Calculations on TiHfCN [P4/mmm] (-0.8% uniaxial strain along [001]) with PBEsol yield a minimum optical phonon frequency ω_min at the Γ point (imaginary modes negative) of 225.7 1/cm. With WC, we obtain for ordered Zr0.5Hf0.5Ge [Immm, orthorhombic] a DOS within ~0.2 eV of EF of 0.400 states/eV per atom and a Fermi-surface average of vF of 4.950 10⁵ m/s. Calculations on LuMn3Fe4O12 [Immm, orthorhombic] with PBE+U yield a largest local magnetic moment (spin contribution) of 4.270 μ_B. With Stillinger-Weber (force field), we obtain for Hg3SeTe2 [P3m1] (on the lattice of Cd3SeTe2) a C44 of 13.98 GPa, a ν_VRH of 0.345, a longitudinal acoustic velocity (polycrystalline average) of 2.839 km/s, a polycrystalline shear wave velocity of 1.380 km/s and a Debye temperature derived from elastic moduli of 145.7 K. Calculations on GeCO4 [P21] with mBJ yield a theoretical E_gap of 5.9 eV. With LDA, we obtain for PbAl2ZrO6 [R32] a hole effective mass mh* harmonically averaged over directions of 1.218 m₀. Calculations on ordered SnS0.5Se0.5 [Pmn21, orthorhombic] with GW (G0W0@PBE) yield a theoretical Eg^dir of 1.312 eV. With PET-MAD-S 1.6 (machine-learned potential), we obtain for ordered Ga0.5Al0.5 [Cm, monoclinic] an average volume per atom of 16 Å³ per atom. Calculations on ErNbMo4 [F-43m, cubic] (+2% strain applied along the [110] axis) with SevenNet-l3i5 (machine-learned potential) yield an average volume per atom of 18 Å³ per atom. With PBE+U, we obtain for TmEu2Ir3Ga8 [Immm, orthorhombic] an E_f of -0.5 eV per atom. Calculations on Ge2VSbTe5 [P3m1, trigonal] (biaxial ε∥ = -1.6%, (0001) plane) with rev-vdW-DF2 yield a relative change in the (0001) interplanar spacing of 1.443 %. With PBEsol+SOC, we obtain for hexagonal-diamond Ge [P63/mmc, hexagonal] an average volume per atom of 23 Å³ per atom. Experiment gives Ge (Fd-3m) a volume of 22.64 Å³/atom (298 K, diffraction). Calculations on Sn2SSe3 [Pm] with GW (G0W0@LDA) yield a theoretical Eg^dir of 1.065 eV. Calculations on Cs2NaInCl6 [Fm-3m] with PBEsol yield a low-frequency dielectric constant of 9. With PBE, we obtain for ordered Ga0.8Al0.2N [R3m, rhombohedral] an average volume per atom of 12 Å³ per atom. With LDA, we obtain for Al3BP2As2 [Pmm2, orthorhombic] a hole effective mass mh* harmonically averaged over directions of 0.296 m₀, a Hill-averaged shear modulus GH of 53.90 GPa, a VRH-averaged elastic modulus E of 135.4 GPa, a ν_VRH of 0.256 and a hardness (Vickers, empirical estimate) of 8.139 GPa. With MACE-MPA-0 (machine-learned potential), we obtain for Ba2SrTi3O9 [Cmmm] (-1.2% uniaxial strain along [100]) an elastic strain energy of 1.607 meV per atom and a σ_uniaxial (tensile > 0) of -3.371 GPa. Calculations on Zr2TiN3 [C2/m, monoclinic] with PBEsol yield a DOS within ~0.4 eV of EF of 0.346 states/eV per atom and a ΔE relative to the P21/m configuration of -4.484 meV per atom. With PBEsol, we obtain for NiNbSi2 [Pmmm, orthorhombic] an average volume per atom of 13 Å³ per atom. Calculations on Ti2HfMoSi4 [Pmm2] with PET-OMAD-S (machine-learned potential) (remark: doubtful: it relaxed to a cell whose proportions differ from the given one's by over 8%; without LO-TO splitting) yield an ω_max(Γ) of 430 1/cm. With RPBE, we obtain for Hf3Zr2TiN6 [Cm, monoclinic] a DOS within ~0.4 eV of EF of 0.346 states/eV per atom. Calculations on Pt3PdGeSi3 [Pm, monoclinic] (under 5 GPa) with PBEsol yield an average volume per atom of 15 Å³ per atom. With PBEsol0, we obtain for ordered Sb2Se1.5Te1.5 [Pm, monoclinic] a theoretical Eg^dir of 1.510 eV. With PBEsol, we obtain for ordered W0.75Mo0.25Ge0.25Si1.75 [Cm, monoclinic] a DOS within ~0.4 eV of EF of 0.142 states/eV per atom. Calculations on SrCaCu2Se4 [P4/mmm] with PBEsol yield a DOS within ~0.2 eV of EF of 0.316 states/eV per atom. Calculations on GaSb [Pa-3, cubic] with PET-OMat-S (machine-learned potential) yield an E_f of 0.0 eV per atom. Experiment gives GaSb (zincblende, F-43m) a formation enthalpy of -43.9 kJ/mol, or -0.227 eV/atom (300 K). With r²SCAN, we obtain for InGaNAs [R3m, rhombohedral] an average volume per atom of 19 Å³ per atom. Calculations on ZrS [P-6m2, hexagonal] (in the unit cell of TiS) with PBEsol yield an average nearest-neighbor distance of 2.449 Å and an average nearest-neighbor distance at the 6-coordinate Zr site of 2.449 Å. With PBEsol, we obtain for Al2PAs [R-3m] an E_f of -0.3 eV per atom. Calculations on Pt5IrGe2Si [Pm] with MACE-MPA-0 (machine-learned potential) yield an average volume per atom of 15 Å³ per atom. Calculations on Hf2Ni2Al [P4/mbm, tetragonal] (biaxial ε∥ = +1.6%, (001) plane) with PBE yield a relative change in the (001) interplanar spacing of -1.749 %. Calculations on ordered MgS0.4Se0.6 [I-4m2, tetragonal] with optB86b-vdW yield an E_f of -1.4 eV per atom.